3R-MoSSe, biaxially strained by +1% in the (0001) plane by PBE+D3(BJ) -> static k value 15
CdIn2SnO6 (P-6m2, #187) by DFT-PBE -> cell volume per atom 14 Å3/atom
PbPd3S4 (Pmmm, #47) by DFT-PBEsol -> computed bandgap 0.0 eV
In3Al2NSb4 (R3m, #160) by DFT-PBEsol -> computed bandgap 0.0 eV
SnSiO4 (Pmn2_1, #31), biaxially strained by +1.5% in the (100) plane by rigid-ion Morse (force field) -> strain energy Es 6.369 meV/atom, mean in-plane stress σ∥ (positive = tensile) 6.579 GPa
LaNdBi2 (R-3m) by PET-OMat-S (machine-learned potential) -> cell volume per atom 36 Å3/atom
HfTi3Si4 (P2_1/m, #11), P21/m ordering, 40% unlike pairs by DFT (r2SCAN) -> heat of formation -0.8 eV/atom
CdZn4O5 (I-4m2, #119) by LAK -> hole conductivity effective mass (directional harmonic mean) 0.500 mₑ
TiSi2 (Fm-3m) by DFT-PBE (remark: doubtful) -> largest single-site spin moment (m_max) 0.025 μB
B20 ruthenium monosilicide, biaxially strained by +1.5% in the (001) plane by DFT-PBE -> strain energy Es 4.968 meV/atom, mean in-plane stress σ∥ (positive = tensile) 4.008 GPa
Pb3Si3N8 (Pm) by DFT-PBE -> cell volume per atom 15 Å3/atom
Ge3C (P3m1, #156), shear strain of +4.5% between the [1-100] and [0001] directions by DFT (LDA) -> computed bandgap 0.0 eV
rock-salt calcium sulfide by MACE-MPA-0+D3(BJ) (machine-learned potential) -> cell volume per atom 22 Å3/atom; vs experiment: volume = 23.03 Å³/atom (diffraction)
NaMgSb (P4/nmm, #129), biaxially strained by -3.6% in the (001) plane, cell otherwise fixed by PBE0@PBE -> computed minimum vertical band gap 2.377 eV
L12 Mg3Sn by DFT (LDA) -> density of electronic states g(E) within roughly 0.2 eV on either side of the Fermi level 0.411 states/eV per atom
BiSbTe3, freestanding sheet, isotropic in-plane strain of +0.8% by DFT-PBEsol (remark: without LO-TO splitting) -> ω_max(Γ) 167 cm-1